Calculated properties

Measurements on bulk PtTe (R-3m) find a band gap of 0 eV (a metal, no gap). According to PBE, a sheet of PtTe in R-3m (1 layer) has a calculated band gap of 0.00 eV.

According to PBEsol, Dy2TaNbO8 in P2 (remark: doubtful: the cells may be in different spin or electronic states, so their differences needn't come from the stated change) has a calculated band gap of 0.00 eV.

According to PBE, MgLa6In in P1 has a calculated band gap of 0.00 eV.

According to PBE, the InBP2(11-20) surface in R3m (d_slab = 7.3 Å) has a calculated band gap of 0.61 eV.

According to PBE, a (110) film of MnO (about 9 Å thick) (remark: not the ground state) has a calculated band gap of 0.00 eV.

Experiment gives GeBi2Te4 (R-3m) a band gap of 0.18 eV. At the LDA level, GeBi2Te4 in R-3m shows a calculated band gap of 0.46 eV.

At the HSE06@PBE level, the (11-20) surface of Ge3Si in R3m (9.8 Å film, hydrogen-capped) shows a calculated band gap of 1.60 eV.

According to SCAN, Hg7SeSTe5 in Cm has a calculated band gap of 0.00 eV.

Experiment gives bulk Ag (phase not stated) a band gap of 0 eV (a metal, no gap). According to LDA, the 4H-Ag(0001) surface in P63/mmc (d_slab = 16.9 Å) has a calculated band gap of 0.00 eV.

According to PBE, a (100) film of PdNi (about 13 Å thick ({111} on the underlying cubic axes)) has a calculated band gap of 0.00 eV.

At the r²SCAN level, the Ca3CdO4(110) surface in P4/mmm (d_slab = 11.9 Å) shows a calculated band gap of 2.38 eV.

According to PBE, the ordered Ta0.5Nb1.5Mo(11-20) surface in P-3m1 (d_slab = 9.1 Å) has a calculated band gap of 0.00 eV.

At the HSE06@PBE level, ZnAl2O4 spinel in Fd-3m shows a calculated band gap of 5.95 eV.

According to PBE, the α-KBH4(110) surface in F-43m (d_slab = 11.9 Å) has a calculated band gap of 5.25 eV.

At the PBE0 level, Y2Sc6AlGaN10 in P1 shows a calculated band gap of 2.13 eV.

At the PBEsol level, the PbBi(110) surface in P4/mmm (d_slab = 4.9 Å) shows a calculated band gap of 0.00 eV.